Computed values

crystal; symmetry; case; experiment; functional; result
Ba5H2O2I4; Cmcm, No. 63; gap: G0W0, wavelength: 355, thickness: 500; -; G0W0 from r2SCAN; computed target G0W0 bandgap for the scissors-shifted spectrum 5.66 eV
Cs2SCl5; P4/mmm, No. 123; gap: G0W0, wavelength: 589, thickness: 500; -; G0W0 from r2SCAN; computed target G0W0 bandgap for the scissors-shifted spectrum 2.46 eV
B2S3; P1, No. 1; gap: G0W0, wavelength: 589, thickness: 500; B2S3 (phase not stated): band gap 3.7 eV; G0W0 from r2SCAN; computed target G0W0 bandgap for the scissors-shifted spectrum 4.06 eV
LiTaMoO6; Pbcn; -; -; G0W0 from r2SCAN; "computed target G0W0 bandgap for the scissors-shifted spectrum 4.11 eV; computed Eg^G₀W₀ 4.11 eV"
Sr2TiSnO6; P21/c; -; -; G0W0 from r2SCAN; "computed target G0W0 bandgap for the scissors-shifted spectrum 5.28 eV; computed Eg^G₀W₀ 5.28 eV"
CaTa2O6; Pm-3; -; CaTa2O6 (phase not stated): band gap 4.0 eV; G0W0 from r2SCAN; "computed target G0W0 bandgap for the scissors-shifted spectrum 4.36 eV; computed Eg^G₀W₀ 4.36 eV"
TiNbSbO6; C2; gap: G0W0, wavelength: 589, thickness: 500; -; G0W0 from r2SCAN; computed target G0W0 bandgap for the scissors-shifted spectrum 3.80 eV
CaBa2SeO6; Fm-3m, No. 225; -; -; G0W0 from r2SCAN; "computed target G0W0 bandgap for the scissors-shifted spectrum 4.94 eV; computed Eg^G₀W₀ 4.94 eV"
Be2LiCsCl6; P1, No. 1; gap: G0W0, wavelength: 157, thickness: 500; -; G0W0 from r2SCAN; computed target G0W0 bandgap for the scissors-shifted spectrum 9.42 eV
BaSbO3; R-3, No. 148; -; BaSbO3 (breathing-distorted cubic perovskite, Fm-3m): smallest direct gap 2.54 eV (powder, 300 K, diffuse reflectance spectroscopy); G0W0 from r2SCAN; "computed target G0W0 bandgap for the scissors-shifted spectrum 1.80 eV; computed Eg^G₀W₀ 1.80 eV"